Simulation summary

GGA-PBE run on ZrSiC2 (P63mc, #186) finished: hole mass (harmonic mean over directions) = 0.233 m_e
r2SCAN+rVV10 run on B3N2P (Amm2) finished: calculated band gap = 1.01 eV
SevenNet-l3i5 (machine-learned potential) run on Zr3Ge3N8 (R3, #146), biaxially strained by +0.8% in the (0001) plane (remark: doubtful: it relaxed to a cell whose proportions differ from the given one's by over 8%) finished: energy relative to the unstrained cell = 1.209 meV/atom, mean in-plane stress, positive in tension = 1.837 GPa
r²SCAN run on cubic HfO2 (Fm-3m), at 9 GPa finished: volume = 10.3 Å³/atom; vs expt.: HfO2 (Fm-3m) at ambient pressure: volume = 11.15 Å³/atom (diffraction)
SevenNet-l3i5 (machine-learned potential) run on RuCoSi2 (P4/mmm, #123), biaxially strained by +1.5% in the (001) plane finished: energy relative to the unstrained cell = 1.991 meV/atom, mean in-plane stress, positive in tension = 1.901 GPa
PET-MAD-S 1.6 (machine-learned potential) run on GePb3C3Sn (Pm, #6) finished: lowest optical phonon at the zone centre (negative if imaginary) = 38.60 cm⁻¹
PET-OMat-S (machine-learned potential) run on CoFe3 (P4/mmm, #123) finished: volume = 11.5 Å³/atom
RPBE run on antiperovskite Co3ZnN, nonmagnetic calculation finished: calculated band gap = 0.00 eV
WC run on LuScO3 (R3m) finished: hole mass (harmonic mean over directions) = 0.896 m_e
MACE-MPA-0 (machine-learned potential) run on FeNiB (Amm2, #38), +1.5% strain applied along the [001] axis finished: volume = 9.0 Å³/atom
r2SCAN+rVV10 run on KLaRu2O6 (Amm2, #38), biaxially strained by +1.5% in the (001) plane finished: calculated band gap = 0.00 eV
vdW-DF2 run on In2GaP3 (Imm2, #44) finished: formation energy = -0.27 eV/atom
PET-OMAD-S+D3(BJ) (machine-learned potential) run on YInAl2N4 (R3m, #160) finished: volume = 10.6 Å³/atom
GGA-PBE run on ZrTiGe2S8 (Immm, #71) finished: volume = 20.9 Å³/atom
GGA-PBE run on BaAlSiH (P3m1, #156) finished: volume = 21.3 Å³/atom
GGA-PBEsol run on FeSe (R-3m) finished: density of states within about 0.4 eV of the Fermi level = 0.768 states/eV per atom, largest spin moment on one atom = 2.739 μB
LDA run on Mo2S3Se (R3m, #160) finished: calculated smallest direct gap = 1.337 eV
GGA-PBE run on Ge5C3 (P-43m, #215), -1% strain applied along the [001] axis finished: lowest optical phonon at the zone centre (negative if imaginary) = 135.5 cm⁻¹
GGA-PBEsol run on Tl5Te3 (I4/mcm, #140) finished: lattice constant a = 8.785 Å, lattice constant c = 12.71 Å, density = 9.513 g/cm³, mean distance to the nearest neighbour = 3.159 Å, shortest distance from Tl to its first shell of neighbours = 3.153 Å, longest distance from Tl to its first shell of neighbours = 4.036 Å; vs expt.: a = 8.92, c = 12.61 Å (tetragonal), density = 9.29 g/cm³ (Cr5B3 type, X-ray density, X-ray diffraction)
LDA run on CoCuTe4 (P21/c, #14) finished: volume = 21.1 Å³/atom
PET-MAD-S 1.6 (machine-learned potential) run on WMoN2 (P3m1, #156) finished: bulk modulus = 295 GPa
GGA-PBE run on Mn3HgTe4 (P-43m, #215), under 2 GPa finished: net magnetic moment = 1.83 μB/atom
GLLB-SC run on Li8SrCaB4O12 (P2/m, #10) finished: calculated band gap = 8.35 eV
PW91 run on Hf2Zr3O10 (R-3m), at 2 GPa finished: mean electron effective mass = 0.88 m_e
GGA-PBE run on Sn3Si5 (P-43m), on the lattice of Sn3Ge5 (remark: doubtful: the gap is so narrow that the bands may be crossed or inverted) finished: calculated band gap = 0.07 eV
r²SCAN run on ScB4P5 (R3m, #160) finished: density of states within about 0.2 eV of the Fermi level = 0.295 states/eV per atom
GGA-PBEsol run on SnGe2S3 (P3m1) finished: elastic constant C44 = 42.66 GPa
GGA-PBE run on WSe2, sheet finished: hole mass (harmonic mean over directions) = 0.443 m_e, mean in-plane Young's modulus of the sheet = 115.5 N/m
GGA-PBEsol run on ZrSe (P63/mmc, #194) finished: density of states within about 0.2 eV of the Fermi level = 0.375 states/eV per atom
r²SCAN run on In2GeSiO7 (C2/m), C2/m order with 0% unlike pairs finished: calculated band gap = 2.95 eV
GGA-PBE run on Sc2GaAlO6 (P-6m2, #187), -0.8% strain applied along the [0001] axis finished: hole mass (harmonic mean over directions) = 1.122 m_e
GGA-PBEsol run on V2CSi (R-3m, #166), at the lattice parameters of Nb2CSi finished: density of states within about 0.2 eV of the Fermi level = 1.089 states/eV per atom, mean Fermi velocity = 2.762 10⁵ m/s